Calculated properties

Task: estimate the optB88-vdW result for TiWNiAl [No. 216] (remark: without LO-TO splitting).
Answer: highest zone-center phonon 301 cm-1

Task: estimate the r2SCAN+D3(BJ) result for In2Se5S [P1] (+1% uniaxial strain along [001]) (remark: without LO-TO splitting).
Answer: highest zone-center phonon 296 cm-1

Q: What does GGA-PBEsol give for Na3InI2Cl4 [P-1] (+3% biaxial strain in the (001) plane) (remark: without LO-TO splitting)?
A: The highest zone-center phonon is 215 cm-1.

Task: estimate the SevenNet-l3i5 (machine-learned potential) result for MgCo2P2 [I4/mmm] (remark: without LO-TO splitting).
Answer: highest zone-center phonon 438 cm-1

Task: estimate the HSE result for TiNi2P2 [No. 164] (remark: without LO-TO splitting).
Answer: highest zone-center phonon 392 cm-1

Task: estimate the r²SCAN result for B2AsN [No. 115] (at 4 gigapascals) (remark: without LO-TO splitting).
Answer: highest zone-center phonon 871 cm-1

Task: estimate the MACE-MPA-0 (machine-learned potential) result for CoCuGa2 [No. 119] (remark: without LO-TO splitting).
Answer: highest zone-center phonon 209 cm-1

Task: estimate the GGA-PBEsol result for YbCu2Si2 [I4/mmm] (remark: without LO-TO splitting).
Answer: highest zone-center phonon 434 cm-1

Task: estimate the r²SCAN result for Ga3AlN3Sb [No. 8] (using the In3AlN3Sb cell parameters) (remark: without LO-TO splitting).
Answer: highest zone-center phonon 563 cm-1

Task: estimate the r2SCAN+rVV10 result for alpha-GeSe [Pnma] (-1% uniaxial strain along [010]) (remark: without LO-TO splitting).
Answer: highest zone-center phonon 238 cm-1
When unstrained GeSe (gamma, hexagonal layered, P63mc) is measured, the highest zone-centre phonon is 269 cm⁻¹ (Raman spectroscopy).

Task: estimate the GGA-PBEsol result for Ge3Si5 [R3m] (remark: without LO-TO splitting).
Answer: highest zone-center phonon 482 cm-1

Q: What does PET-OMAD-S (machine-learned potential) give for Ag2HfWO6 [No. 148] (remark: without LO-TO splitting)?
A: The highest zone-center phonon is 871 cm-1.

Task: estimate the r²SCAN result for rhombohedral GeTe (at 0.5 gigapascals) (remark: without LO-TO splitting).
Answer: highest zone-center phonon 154 cm-1
As measured, GeTe (rhombohedral, R3m) at ambient pressure has a highest zone-centre phonon of 140 cm⁻¹ (A1 mode, Raman).

Task: estimate the r²SCAN result for Sr2MnO3 [No. 71] (under uniaxial strain of -1% in the [010] direction) (remark: without LO-TO splitting).
Answer: highest zone-center phonon 568 cm-1

Task: estimate the PET-OMat-S (machine-learned potential) result for GaAs (shear strain of +1.5% between the [110] and [001] directions) (remark: without LO-TO splitting).
Answer: highest zone-center phonon 254 cm-1
Experiment gives unstrained GaAs (F-43m) a highest zone-centre phonon of 269.1 cm⁻¹ (polycrystal, 295 K, micro-Raman).

Task: estimate the GGA-PBEsol result for Na2HgSiS4 [No. 121] (uniaxial [110] strain of -4.5%, laterally clamped) (remark: without LO-TO splitting).
Answer: highest zone-center phonon 550 cm-1

Task: estimate the r²SCAN result for InGaPSb [R3m] (on the lattice of InGaAsSb) (remark: without LO-TO splitting).
Answer: highest zone-center phonon 325 cm-1

Task: estimate the r2SCAN+D3(BJ) result for SeICl [No. 1] (remark: without LO-TO splitting).
Answer: highest zone-center phonon 355 cm-1

Task: estimate the PET-OMat-S (machine-learned potential) result for YPt3Ga4 [No. 123] (remark: without LO-TO splitting).
Answer: highest zone-center phonon 196 cm-1

Q: What does SevenNet-l3i5 (machine-learned potential) give for Pt3Pd2 [No. 164] (remark: without LO-TO splitting)?
A: The highest zone-center phonon is 168 cm-1.

Q: What does GGA-PBEsol give for Pb5S2Se2Te [No. 160] (under uniaxial strain of +2% in the [0001] direction) (remark: without LO-TO splitting)?
A: The highest zone-center phonon is 218 cm-1.

Q: What does r²SCAN give for YRh2NiB [No. 123] (uniaxial [100] strain of +2%, laterally clamped) (remark: without LO-TO splitting)?
A: The highest zone-center phonon is 522 cm-1.

Q: What does LDA give for α-KrF2 (remark: without LO-TO splitting)?
A: The highest zone-center phonon is 520 cm-1.

Task: estimate the r²SCAN result for Zr2Ag3 [No. 129] (+1% isotropic strain within the (100) plane) (remark: without LO-TO splitting).
Answer: highest zone-center phonon 215 cm-1

Task: estimate the r²SCAN result for Ba3SnS4O [R3m] (remark: doubtful: two programs disagree under PBEsol; without LO-TO splitting).
Answer: highest zone-center phonon 594 cm-1

Q: What does r²SCAN give for Ta4ZrNbW2Co4 [No. 38] (+1.5% isotropic strain within the (001) plane) (remark: without LO-TO splitting)?
A: The highest zone-center phonon is 316 cm-1.

Q: What does GGA-PBEsol give for ordered Hf1.5Ti0.5Pd [No. 99] (-2.4% isotropic strain within the (001) plane) (remark: without LO-TO splitting)?
A: The highest zone-center phonon is 261 cm-1.

Task: estimate the PET-MAD-S 1.6 (machine-learned potential) result for MgV4InN2 [P-6m2] (remark: without LO-TO splitting).
Answer: highest zone-center phonon 578 cm-1

Q: What does r²SCAN give for Y2Si2O7 [No. 227] (remark: without LO-TO splitting)?
A: The highest zone-center phonon is 773 cm-1.

Q: What does HSE give for SrTiF6 [R-3m] (remark: without LO-TO splitting)?
A: The highest zone-center phonon is 637 cm-1.

Task: estimate the GAM result for Ba2Zn2AsSbF2 [No. 99] (under uniaxial strain of -1.5% in the [100] direction) (remark: without LO-TO splitting).
Answer: highest zone-center phonon 242 cm-1

Task: estimate the N12 result for AuSn [No. 187] (using the AuAl cell parameters) (remark: without LO-TO splitting).
Answer: highest zone-center phonon 205 cm-1